{"formula": "NaCoGeO4", "sg": "C2/m", "case": "no spin", "xc": "r2SCAN meta-GGA", "average volume per atom [Å³ per atom]": 9}
{"formula": "CsPF6", "sg": "R-3", "xc": "HSE06 hybrid DFT", "calculated bandgap energy [eV]": 10.0}
{"formula": "c-Zr₃N₄", "case": "compare: structure", "xc": "DFT (PBEsol)", "V_0 (PBEsol) [Å³ per atom]": 10.76, "energy of formation ΔE_f (GGA-PBEsol) [eV per atom]": -1.684, "measured": "volume = 10.94 Å³/atom (diffraction)"}
{"formula": "KLi2TaO4", "sg": "Ama2", "xc": "HSE06 hybrid DFT", "calculated bandgap energy [eV]": 6.0}
{"formula": "Bi₃Sn₃Au₂Mg", "sg": "R3m", "xc": "r2SCAN meta-GGA", "bulk elastic modulus [GPa]": 40}
{"formula": "MoTl₂NaF₆", "sg": "Fm3̄m", "xc": "r2SCAN meta-GGA", "theoretical density [g/cc]": 6.70, "cohesive energy [eV per atom]": 4.09, "measured": "density = 6.45 g/cm³ (elpasolite, powder)"}
{"formula": "Fe2VO4", "sg": "R3m", "case": "transition: Curie", "xc": "PBE force theorem, Monte Carlo", "T_C from force-theorem J_ij [K]": 880, "measured": "Fe2VO4 (spinel, Fd-3m): Curie temperature = 440 K"}
{"formula": "Fe₄Sr₄O₁₁", "sg": "C2/m", "xc": "r2SCAN+U", "average volume per atom [Å³ per atom]": 12, "measured": "Fe4Sr4O11 (Cmmm): volume = 12.17 Å³/atom (diffraction)"}
{"formula": "ZrBeF₆", "sg": "Fm3̄m", "xc": "DFT (PBE)", "average volume per atom [Å³ per atom]": 14}
{"formula": "KAuTe", "sg": "P63/mmc", "xc": "PBE+D3", "average volume per atom [Å³ per atom]": 30, "measured": "volume = 30.36 Å³/atom (diffraction)"}
{"formula": "Gd2OS2", "sg": "P21/c", "xc": "r2SCAN+rVV10", "largest site-resolved magnetic moment [Bohr magnetons]": 6.86, "saturation magnetic polarisation J_s [T]": 0.00, "min(E_non-FM) − E_FM [meV per magnetic atom]": -4}
{"formula": "ZnTiZr₂", "sg": "Fm3̄m", "xc": "DFT (PBE)", "largest site-resolved magnetic moment [Bohr magnetons]": 1.17, "saturation magnetic polarisation J_s [T]": 0.00, "absolute value of the spin polarization at E_F [%]": 0.0, "min(E_non-FM) − E_FM [meV per magnetic atom]": -47}
{"formula": "AlB2-type LuB2", "sg": "P6/mmm", "xc": "r2SCAN meta-GGA", "theoretical density [g/cc]": 9.79, "energy above the convex hull of competing phases [meV per atom]": -170, "cohesive energy [eV per atom]": 6.34, "D(E_F) [per eV per atom]": 0.26, "measured": "density = 9.656 g/cm³ (X-ray density)"}
{"formula": "pyroxene NaGe₂VO₆", "xc": "r2SCAN+U", "theoretical density [g/cc]": 4.52, "energy above the convex hull of competing phases [meV per atom]": -21}
{"formula": "Co₁₃Zr₃Sc₂", "sg": "P3m1", "xc": "DFT-LDA", "remark": "the magnetic order is undecided", "magnetization M [μ_B/atom]": 0.0}
{"formula": "ThCd₂Se₄", "sg": "Cccm", "xc": "r2SCAN+rVV10", "modulus of rigidity [GPa]": 27.3, "Young's modulus E [GPa]": 71.9}
{"formula": "Ba₃As₂O₄", "sg": "R3m", "xc": "r2SCAN+rVV10", "average volume per atom [Å³ per atom]": 22}
{"formula": "FeTcO3", "sg": "Pna21", "xc": "HSE06 hybrid DFT", "calculated bandgap energy [eV]": 1.7}
{"formula": "Au₃KSi", "sg": "R3̄m", "xc": "r2SCAN meta-GGA", "formation energy from the elements [eV per atom]": -0.3}
{"formula": "SbF₃", "sg": "R3̄", "xc": "HSE06+D3", "calculated bandgap energy [eV]": 6.2, "measured": "SbF3 (Ama2): optical gap = 4.3 eV (UV-vis-NIR absorption edge)"}
{"formula": "NiBaN", "sg": "Cmcm", "xc": "r2SCAN meta-GGA", "calculated bandgap energy [eV]": 0.0}
{"formula": "WTa₃C₂As₂", "sg": "P3m1", "xc": "r2SCAN meta-GGA", "modulus of rigidity [GPa]": 109, "Young's modulus E [GPa]": 282}
{"formula": "VSrH₂O", "sg": "I4/mcm", "xc": "r2SCAN linear response, mean field", "mean-field Néel temperature T_N from linear-response theory [K]": 832}
{"formula": "ReAg₂Br₆", "sg": "R3̄", "xc": "r2SCAN+rVV10", "average volume per atom [Å³ per atom]": 26}